PBEsol gives BaFeRhO6 in P312 (at 3 GPa) (remark: doubtful) an a-axis lattice constant of 5.049 angstrom, a c of 5.427 angstrom, a calculated density of 5.434 g/cm³, an average nearest-neighbour interatomic distance of 1.920 angstrom, a min. O–1NN distance of 1.823 angstrom and a d_max from O to its first coordination shell of 1.921 angstrom. r2SCAN gives WPt₄ in I4/m, no. 87 an a-axis lattice constant of 6.253 angstrom, a c of 3.907 angstrom, a calculated density of 20.96 g/cm³ and an average nearest-neighbour interatomic distance of 2.743 angstrom. PBEsol predicts that FeCo₃Au₃ in Cm, no. 8 (-3% uniaxial deformation along [100]) has an a-axis lattice constant of 10.84 angstrom, a b-axis lattice constant of 2.793 angstrom, a c of 6.583 angstrom, a calculated density of 14.46 g/cm³, an average nearest-neighbour interatomic distance of 2.473 angstrom and a min. Au–1NN distance of 2.611 angstrom. rev-vdW-DF2 gives BiBr3 in P21/c (+1% uniaxial strain along [010]) an a-axis lattice constant of 6.826 angstrom, a b-axis lattice constant of 12.52 angstrom, a c of 7.120 angstrom, a calculated density of 5.216 g/cm³, an average nearest-neighbour interatomic distance of 2.893 angstrom and a min. Bi–1NN distance of 2.891 angstrom. HSE06 gives CsRbH₂Cl₄ in I422, no. 97 (pressurized to 1.5 GPa) an a-axis lattice constant of 7.112 angstrom, a c of 8.411 angstrom, a calculated density of 2.827 g/cm³, an average nearest-neighbour interatomic distance of 2.012 angstrom, a min. Cl–1NN distance of 1.543 angstrom and a d_max from Cl to its first coordination shell of 1.543 angstrom. r2SCAN gives Ga4PAsSb2 in Amm2 (at 1 GPa) an a-axis lattice constant of 4.116 angstrom, a b-axis lattice constant of 8.226 angstrom, a c of 11.65 angstrom, a calculated density of 5.290 g/cm³ and an average nearest-neighbour interatomic distance of 2.470 angstrom. r2SCAN+rVV10 gives AlBN₂ in P3m1, no. 156 an a-axis lattice constant of 2.859 angstrom, a c of 20.74 angstrom, a calculated density of 2.232 g/cm³ and an average nearest-neighbour interatomic distance of 1.651 angstrom. r2SCAN+D3(BJ) gives Nb₂SSeTe₂ in P3m1, no. 156 (P3m1 chemical order, 8% hetero-pairs) an a-axis lattice constant of 3.549 angstrom, a c of 13.10 angstrom, a calculated density of 6.415 g/cm³ and an average nearest-neighbour interatomic distance of 2.618 angstrom. HSE06 gives beta-molybdenum disilicide (-3% uniaxial deformation along [0001]) an a-axis lattice constant of 4.609 angstrom, a c of 6.352 angstrom, a calculated density of 6.485 g/cm³, an average nearest-neighbour interatomic distance of 2.493 angstrom, a min. Mo–1NN distance of 2.508 angstrom and a d_max from Mo to its first coordination shell of 2.688 angstrom. Experiment gives unstrained MoSi2 (CrSi2 type (C40), high-temperature, P6222) a = 4.642 Å. Experiment gives unstrained MoSi2 (β, CrSi2 type, P6222) a density of 6.32 g/cm³. HSE06 predicts that Ba2HgAs2 in Cmc21 (-0.8% biaxial strain in the (001) plane) has an a-axis lattice constant of 4.569 angstrom, a b-axis lattice constant of 17.36 angstrom, a c of 8.174 angstrom, a calculated density of 6.405 g/cm³, an average nearest-neighbour interatomic distance of 2.962 angstrom and a min. Ba–1NN distance of 3.202 angstrom. HSE06 gives Pb2CdSnTe4 in R3m (at 0.5 GPa) an a-axis lattice constant of 4.493 angstrom, a c of 43.71 angstrom, a calculated density of 7.536 g/cm³, an average nearest-neighbour interatomic distance of 3.136 angstrom, a min. Sn–1NN distance of 3.143 angstrom and a d_max from Sn to its first coordination shell of 3.175 angstrom. PBEsol gives URhSb in F-43m an a-axis lattice constant of 6.467 angstrom, a calculated density of 11.36 g/cm³ and an average nearest-neighbour interatomic distance of 2.800 angstrom. As measured, it has a = 6.531 Å (MgAgAs type, powder, X-ray diffraction). PBEsol gives VFeIrNi in Pmmm, no. 47 (biaxial ε∥ = +0.5%, (001) plane) (remark: doubtful) an a-axis lattice constant of 3.610 angstrom, a b-axis lattice constant of 3.664 angstrom, a c of 3.633 angstrom, a calculated density of 12.36 g/cm³, an average nearest-neighbour interatomic distance of 2.561 angstrom and a min. V–1NN distance of 2.561 angstrom. r2SCAN gives Ti₃ZrBi₂P₂ in P-6m2, no. 187 an a-axis lattice constant of 3.726 angstrom, a c of 26.08 angstrom, a calculated density of 7.569 g/cm³, an average nearest-neighbour interatomic distance of 2.596 angstrom, a min. Bi–1NN distance of 2.913 angstrom and a d_max from Bi to its first coordination shell of 3.020 angstrom. PBEsol predicts that Sb₂O₃ (antimony trioxide) in Pccn, no. 56 (-0.75% uniaxial deformation along [001]) has an a-axis lattice constant of 4.919 angstrom, a b-axis lattice constant of 12.26 angstrom, a c of 5.341 angstrom, a calculated density of 6.013 g/cm³, an average nearest-neighbour interatomic distance of 2.020 angstrom and a min. Sb–1NN distance of 2.009 angstrom. In the lab, Sb2O3 (valentinite (orthorhombic), Pccn) shows a = 4.917, b = 12.478, c = 5.414 Å (300 K, powder XRD full-profile refinement, on the paper's own axes). In the lab, unstrained Sb2O3 (valentinite, Pccn) shows a density of 5.76 g/cm³ (printed as specific gravity). r2SCAN gives Ta₂Au in Fmmm, no. 69 an a-axis lattice constant of 3.672 angstrom, a b-axis lattice constant of 4.303 angstrom, a c of 13.38 angstrom, a calculated density of 17.57 g/cm³ and an average nearest-neighbour interatomic distance of 2.828 angstrom. r2SCAN gives Zr₂Mo₂CN₃ in Imm2, no. 44 (+1% uniaxial deformation along [010]) an a-axis lattice constant of 3.012 angstrom, a b-axis lattice constant of 11.64 angstrom, a c of 5.239 angstrom, a calculated density of 7.742 g/cm³, an average nearest-neighbour interatomic distance of 2.195 angstrom and a min. C–1NN distance of 2.123 angstrom. HSE06+D3 gives CS₂ (carbon disulfide) in Pnma, no. 62 an a-axis lattice constant of 8.940 angstrom, a b-axis lattice constant of 6.871 angstrom, a c of 5.823 angstrom, a calculated density of 1.414 g/cm³, an average nearest-neighbour interatomic distance of 1.542 angstrom and a min. S–1NN distance of 1.542 angstrom. As measured, CS2 (phase not stated) has a density of 1.5539 g/cm³ (157.5 K). HSE06+D3 predicts that CSe₂ (carbon diselenide) in P4₂/mnm, no. 136 has an a-axis lattice constant of 5.822 angstrom, a c of 6.318 angstrom, a calculated density of 2.636 g/cm³, an average nearest-neighbour interatomic distance of 1.686 angstrom, a min. C–1NN distance of 1.686 angstrom and a d_max from C to its first coordination shell of 1.686 angstrom. r2SCAN predicts that Pb4PBiS in I4mm (at 1 GPa) has an a-axis lattice constant of 4.820 angstrom, a c of 18.61 angstrom, a calculated density of 8.459 g/cm³, an average nearest-neighbour interatomic distance of 2.885 angstrom and an avg. NN distance at the Pb site (2 neighbors) of 2.983 angstrom. r2SCAN predicts that In₆PAs₅ in C222, no. 21 (biaxial ε∥ = +1%, (100) plane) has an a-axis lattice constant of 6.009 angstrom, a b-axis lattice constant of 18.40 angstrom, a c of 6.136 angstrom, a calculated density of 5.357 g/cm³, an average nearest-neighbour interatomic distance of 2.621 angstrom and a min. In–1NN distance of 2.585 angstrom. PBEsol predicts that rutile-type zirconia in P4₂/mnm, no. 136 has an a-axis lattice constant of 4.854 angstrom, a c of 3.243 angstrom, a calculated density of 5.356 g/cm³ and an average nearest-neighbour interatomic distance of 2.098 angstrom. Experimentally, ZrO2 (baddeleyite, P21/c) has a density of 5.73 g/cm³ (single crystal, approximate, natural mineral). r2SCAN gives LaCoH₅ in Immm, no. 71 (pressurized to 6 GPa) an a-axis lattice constant of 3.737 angstrom, a b-axis lattice constant of 4.749 angstrom, a c of 6.537 angstrom, a calculated density of 5.809 g/cm³, an average nearest-neighbour interatomic distance of 1.701 angstrom and a min. H–1NN distance of 1.533 angstrom. r2SCAN+D3(BJ) predicts that C₁₄N₂H₆SeS in P1, no. 1 has an a-axis lattice constant of 3.836 angstrom, a b-axis lattice constant of 5.880 angstrom, a c of 12.29 angstrom, a calculated density of 1.908 g/cm³, an average nearest-neighbour interatomic distance of 1.254 angstrom and a min. Se–1NN distance of 1.865 angstrom.